Calculated properties

Ti₅V₂O₁₃ (P1̄, no. 2) by r2SCANh → average volume per atom 10.3 A^3/atom
Ta₂VN₃ (P6̄2m, no. 189) by r2SCAN → average volume per atom 10.8 A^3/atom
GaPON₂ (Cm, no. 8) by r2SCAN → average volume per atom 12.5 A^3/atom
CsTi4Ge2Si2Te4 (Cmmm) by r2SCAN → average volume per atom 25.4 A^3/atom
NaHg₅ (P6/mmm, no. 191) by r2SCAN → average volume per atom 25.1 A^3/atom
HfOS (P2₁3, no. 198) by r2SCAN+rVV10 → average volume per atom 15.1 A^3/atom
Ca₂(O₂)F₂ (C2/m, no. 12) by r2SCAN+rVV10 → average volume per atom 13.1 A^3/atom
ZnSnF₄ (Pnna, no. 52) by r2SCAN → average volume per atom 13.8 A^3/atom
Sr₅W₃O₁₄ (P2₁/c, no. 14) by r2SCAN+U → average volume per atom 14.0 A^3/atom
WO₂ (P6₃/mmc, no. 194) by r2SCAN+D4 → average volume per atom 11.5 A^3/atom [expt.: WO2 (P21/c): volume = 11.09 Å³/atom (diffraction)]
rock-salt MgO by r2SCAN → average volume per atom 9.2 A^3/atom [expt.: volume = 9.33 Å³/atom (diffraction)]
ferroelectric LiNbO3 (R3c) by r2SCAN → average volume per atom 10.6 A^3/atom [expt.: volume = 10.62 Å³/atom (293 K, diffraction)]